Crystal & Symmetry & System & Theory & Remark & Result & observed \\
\hline
Cr$_7$OsN$_{16}$ & Pm, monoclinic & - & r2SCAN & - & site magnetic moment (max.) 1.24 μ_B; magnetization 0.02 T; abs(P(E$_F$)) 0.00 % & - \\
La$_2$IrCu$_3$ & Fmmm, orthorhombic & $\mathrm{V_{La}}^{×}$ center, La-rich conditions & r2SCAN & - & formation energy E$_f$ 3.59 eV & - \\
Li$_2$CdSiSe$_4$ & I$\bar{4}$, tetragonal & - & G₀W₀@r2SCAN & - & calculated G₀W₀ quasiparticle band gap 4.11 eV & - \\
LaPt$_3$Ga$_2$ (10$\bar{1}$1) surface & P6/mmm, hexagonal & - & RPA, on RPBE's structures & - & CO adsorption energy E$_{ads}$ calculated within the random-phase approximation (RPA) -0.84 eV & - \\
AlTaBr8 & Cmcm & - & HSE06 & - & calculated minimum direct band gap 2.98 eV & - \\
1T-molybdenum(IV) sulfide & - & - & r2SCAN+rVV10 & - & volumetric mass density 4.96 g/cm³; decomposition energy (negative if stable) 293 meV atom⁻¹; cohesion energy 4.73 eV/atom; density of states at the Fermi level 0.37 per eV per atom & MoS2 (P63/mmc): density 4.9 g/cm³ (given as specific gravity), cohesive energy 5.13 eV per atom (heats of formation) \\
UCo$_3$Si$_2$ (010) surface & C2/m, monoclinic & - & r2SCAN+rVV10 & - & surface energy σ 2.47 J m⁻² & - \\
Bi2SnTe4 & R-3m & - & HSE06+D3 & - & calculated bandgap energy 0.62 eV & - \\
Ag$_2$HgSiTe$_4$ & I$\bar{4}$2m, tetragonal & $\mathrm{Nb_{Ag}}$ center & the study of a defect (r2SCAN+rVV10, against HSE06's band edges) & - & defect formation energy at mid-gap under the most favorable growth conditions 2.68 eV & - \\
CaAg$_2$S$_2$ (10$\bar{1}$3) surface & P$\bar{3}$m1, trigonal & - & r2SCAN & - & surface energy σ 0.52 J m⁻² & - \\
La$_2$ZnO$_4$ & Cmce, orthorhombic & - & r2SCAN+rVV10 & - & cell volume per atom 13.9 Å³ per atom & - \\
MgMnB$_2$O$_5$ & P$\bar{1}$, triclinic & - & a learned potential, on slabs that it relaxed and DFT didn't & - & weighted surface energy ⟨γ⟩ from the Wulff construction (slabs optimised with an ML potential, not with DFT) 0.76 J m⁻²; area fraction of the dominant facet family in the Wulff shape (MLIP-relaxed slabs, no DFT relaxation) 42 %; flatness of the equilibrium crystal shape from slabs relaxed with a machine-learning potential rather than DFT 1.62; Wulff shape elongation (MLIP-relaxed slabs, no DFT relaxation) 1.2; sphericity of the equilibrium crystal shape from slabs relaxed with a machine-learning potential rather than DFT 0.78 & - \\
AuScS$_2$ & R$\bar{3}$m, rhombohedral & - & r2SCAN+rVV10 & with spin-orbit coupling & decomposition energy (negative if stable) 50 meV atom⁻¹ & - \\
UGe$_3$ & Pm$\bar{3}$m, cubic & spin-unpolarized & r2SCAN & - & cell volume per atom 18.3 Å³ per atom & UGe3 (Pm-3m): volume 18.60 Å³/atom (diffraction) \\
Mg$_2$TeCl$_2$ & R$\bar{3}$m, rhombohedral & - & HSE06+D3 & - & calculated bandgap energy 2.01 eV & - \\
Ti$_3$SnO$_8$ & Immm, orthorhombic & $\mathrm{V_{O}}^{×}$ center & r2SCAN & - & vacancy-induced change in total magnetic moment 0.00 μ_B & - \\
Ca2BiCrO6 & P21/c & - & r2SCAN+U & - & formation enthalpy -2.36 eV/atom & - \\
Mn$_{16}$Rh$_{15}$AgSi$_{16}$ & Cm, monoclinic & - & r2SCAN & - & site magnetic moment (max.) 3.80 μ_B; magnetization 1.06 T; abs(P(E$_F$)) 22 %; energy advantage of parallel spin alignment over the best alternative arrangement 17 meV per magnetic atom & - \\
Li$_4$CrO$_4$ & Cmcm, orthorhombic & - & r2SCAN+U & - & volumetric mass density 2.76 g/cm³; decomposition energy (negative if stable) 17 meV atom⁻¹ & - \\
Ga8O5(BO4)(BO3)3 & Cm & - & HSE06 & - & magnetic moment 0.00 μ_B/atom & - \\
Sc$_6$Ga$_2$O (311) surface & Fm$\bar{3}$m, cubic & - & r2SCAN+rVV10 & - & surface energy σ 1.53 J m⁻² & - \\
Tm$_3$Mg$_2$Al (01$\bar{1}$2) surface & P$\bar{3}$m1, trigonal & - & r2SCAN & - & surface energy σ 1.15 J m⁻² & - \\
Ni$_2$GaSbO$_6$ (0001) surface & R3, rhombohedral & - & r2SCAN & - & surface energy σ 1.15 J m⁻² & - \\
Ba5PbBi2 & Cmcm & - & r2SCAN & - & volumetric mass density 5.91 g/cm³; decomposition energy (negative if stable) 9 meV atom⁻¹; cohesion energy 3.20 eV/atom; density of states at the Fermi level 0.04 per eV per atom & - \\